Compound  Symmetry  Case  Theory  Remark  Result  measured
CoAl₂  Fm3̄m, #225  -  HISS  without LO-TO splitting  highest-frequency Γ mode without LO–TO splitting 341 1/cm  -
Zn2Cd2SeS2Te  Cm  -  PET-OMat-S (machine-learned potential)  -  GH 19.54 GPa; VRH-averaged elastic modulus E 51.83 GPa; max. Γ phonon freq. (computed cell) 262.4 1/cm; alloy formation enthalpy from the Cm parent compounds Zn₄SeS₂Te and Cd₄SeS₂Te 3.077 meV per atom; ν (Hill average) 0.326; aggregate compressional wave velocity VP 3.916 km/s  -
YZrNi₄Ga₂  P6̄m2, #187  -  r2SCAN meta-GGA  -  phonon-limited basal-plane resistivity at 300 K 20.39 μΩ cm; phonon-limited resistivity along the c axis at 300 K 56.85 μΩ cm; electron-phonon mass enhancement parameter λ 0.415; electron mean free path λ (300 K) 4.929 nm  -
cesium hexafluoroiodate(V)  R3̄m, #166  -  SevenNet-l3i5 (machine-learned potential)  without LO-TO splitting  highest-frequency Γ mode without LO–TO splitting 512 1/cm  -
FeGa2Si  P63/mmc  -2.4% biaxial strain in the (0001) plane  vdW-DF3-opt1  -  average DOS within approximately ±0.2 eV of the Fermi level 0.440 states/eV per atom; E_strain 17.75 meV per atom; average of the two in-plane principal stresses (tension taken as positive) -8.658 GPa  -
Ta₄N₃  I4/mmm, #139  +2.4% axial strain along [001] at fixed cross-section  TM  -  calculated band gap 0.00 eV  -
AuPbAs  P3m1, #156  lattice parameters set to AuSbAs values  GGA-PBEsol  without LO-TO splitting  highest-frequency Γ mode without LO–TO splitting 175 1/cm  -
ordered Sn₀.₂Ge₀.₄Si₀.₄  Cm, #8  -  optPBE-vdW  -  atomic volume 24.7 Å3/atom  -
VBrCl  P3m1, #156  -  r2SCAN+D3(BJ)  not the ground state  electron effective mass m* 1.32 m₀  -
BaGeP2S8  C2/m  -  TM  -  average DOS within approximately ±0.4 eV of the Fermi level 0.141 states/eV per atom  -
AgCu2Bi  Pmmn  on the lattice of InCu2Bi  PET-OMat-S (machine-learned potential)  without LO-TO splitting  highest-frequency Γ mode without LO–TO splitting 208 1/cm  -
Li₂CdSnBr₆  R3, #146  (101̄0) biaxial strain, ε = +0.75%  HSE06 hybrid DFT  -  lowest optical phonon frequency at Γ (imaginary shown as negative) 44.88 1/cm  -
copper silver sulfide  Cmcm, #63  -  HSE06 hybrid DFT  -  calculated smallest direct gap 1.200 eV  AgCuS (room-temperature orthorhombic (beta), Cmc21): band gap = 1.25 eV (powder, 300 K, diffuse reflectance)
K₆B₂AsP₃  P1, #1  -  GGA-PBEsol  -  aggregate compressional wave velocity VP 3.847 km/s; transverse sound velocity vt of the polycrystalline aggregate 1.987 km/s; Debye temperature (elastic) 216.5 K  -
At2I  C2  -  rVV10  -  GH 5.30 GPa; VRH-averaged elastic modulus E 14.20 GPa; ν (Hill average) 0.339  -
Ta₅Mo₃  P4/mmm, #123  -  EAM (force field)  -  elastic stiffness coefficient c44 94.23 GPa; ν (Hill average) 0.329; aggregate compressional wave velocity VP 4.675 km/s; transverse sound velocity vt of the polycrystalline aggregate 2.361 km/s; Debye temperature (elastic) 306.3 K  -